PBEsol run on tin antimonide (SnSb), thin (100)-oriented layer, around 15 angstroms thick, outermost tin swapped out for germanium finished: mean NN distance = 2.932 Å, separation of the outermost nuclei along the surface normal = 11.98 Å, nearest-neighbour separation between a substitutional atom and the host film = 2.825 Å
GLLB-SC run on 4H-carborundum (101̄0) surface, d_slab = 5.3 Å, hydrogen termination finished: theoretical bandgap energy = 5.0 eV; vs experiment: bulk SiC (4H, P63mc): band gap 3.2 eV (scanning tunnelling spectroscopy)
PBEsol+D3 run on ordered Ga₀.₅Al₀.₅P (100) surface (P4̄m2, No. 115), 13.6 Å thick (remark: doubtful: it includes the strain energy of another functional's geometry) finished: specific surface energy = 1.1 J m-2
r2SCAN run on ordered Cd₀.₂₅Hg₀.₂₅Zn₀.₅S (112̄0) surface (P3m1, No. 156), 3.9 Å thick finished: CBM depth below vacuum = 3.6 eV